We ran HSE06 on Rb2GeBr4 (#139) and found that its calculated Eg^dir is 1.68 eV.

We ran HSE06 on PtTeCl2 (C2/m) and found that its calculated Eg^dir is 2.51 eV.

As measured, K2O (Fm-3m) has a density of 2.32 g/cm³ (cubic, 298 K). We ran HSE06 on antifluorite potassium monoxide and found that its calculated Eg^dir is 3.58 eV, its density is 2.39 g/cc and its ΔE vs. competing phases is -139 meV/atom.

When Ra2AcSbO6 (R-3) is calculated with r2SCANh, the calculated Eg^dir is 5.22 eV and the density is 8.66 g/cc.

We ran HSE06 on Au2CsSb (#129) and found that its calculated Eg^dir is 1.83 eV.

In the lab, CaFe2O4 (Pnma) shows a band gap of 1.9 eV (p-type) and a density of 4.81 g/cm³. When CaFe2O4 (Cmc21) is calculated with HSE06, the calculated Eg^dir is 4.45 eV and the density is 3.81 g/cc.

We ran r2SCAN+U+rVV10 on TiV2I6 (P-31m) and found that its calculated Eg^dir is 2.13 eV.

We ran r2SCAN+U+rVV10 on NiHPO4·H2O (Cc) and found that its calculated Eg^dir is 4.36 eV.

We ran HSE06 on WTeSe (#8) and found that its calculated Eg^dir is 1.58 eV.

We ran HSE06 on RbCsO (#160) and found that its calculated Eg^dir is 2.43 eV.

When KPS3 (R3m) is calculated with HSE06, the calculated Eg^dir is 3.53 eV.

When VCoO3 (#9) is calculated with r2SCAN+U, the calculated Eg^dir is 0.99 eV.

In the lab, LiGaS2 (Pna21) shows an optical gap of 4.02 eV (at 80 K, from a Tauc plot of absorption, on a single crystal). We ran HSE06 on LiGaS2 (lithium gallium sulfide) (#26) and found that its calculated Eg^dir is 3.40 eV.

We ran r2SCAN on RaOs2O6 (Fd-3m) and found that its calculated Eg^dir is 0.57 eV.

When BaZn2BiP (Pnma) is calculated with HSE06, the calculated Eg^dir is 0.14 eV.

When InSiTe3 (#148) is calculated with HSE06, the calculated Eg^dir is 1.44 eV and the density is 5.12 g/cc.

When BaLu2ThO6 (Pmc21) is calculated with HSE06, the calculated Eg^dir is 5.99 eV and the density is 9.03 g/cc.

We ran r2SCAN+rVV10 on SrCr2O4 (P21/m) and found that its calculated Eg^dir is 2.80 eV.

When Zr2Fr5Br2F11 (#139) is calculated with HSE06, the calculated Eg^dir is 5.17 eV.

When AlICl6 (#12) is calculated with HSE06, the calculated Eg^dir is 3.38 eV.

We ran HSE06 on FeOCl-type titanium nitride bromide and found that its calculated Eg^dir is 1.60 eV.

We ran r2SCAN on KLaTcO4 (P4/nmm) and found that its calculated Eg^dir is 1.36 eV.

When SrSe11O23 (#1) is calculated with HSE06, the calculated Eg^dir is 4.53 eV.

When enargite-type copper thiophosphate is calculated with HSE06, the calculated Eg^dir is 2.35 eV.

We ran HSE06 on LaPbBaI7 (#12) and found that its calculated Eg^dir is 3.58 eV.

In the lab, CrFeO3 (alloy, R-3c) shows a band gap of 1.67 eV (diffuse reflectance at room temperature). When CrFeO3 (#148) is calculated with r2SCAN, the calculated Eg^dir is 0.98 eV.

We ran HSE06 on Li2SiN2 (#33) and found that its calculated Eg^dir is 6.02 eV.

We ran r2SCANh on WHgBa2O6 (#225) and found that its calculated Eg^dir is 4.17 eV, its density is 8.35 g/cc and its ΔE vs. competing phases is 47 meV/atom.

We ran HSEsol on BiSb3Cl2 (#62) and found that its calculated Eg^dir is 0.91 eV, its bandgap calculated with spin–orbit coupling (SOC) is 0.79 eV, its density is 5.52 g/cc and its ΔE vs. competing phases is 56 meV/atom.

We ran HSE06 on InRe3Se4Br2 (C2/m) and found that its calculated Eg^dir is 2.12 eV.

When Sr2CdWO6 (P21/c) is calculated with HSE06, the calculated Eg^dir is 4.76 eV.

When PdCs2I4 (#123) is calculated with HSE06, the calculated Eg^dir is 2.27 eV and the bandgap calculated with spin–orbit coupling (SOC) is 1.78 eV.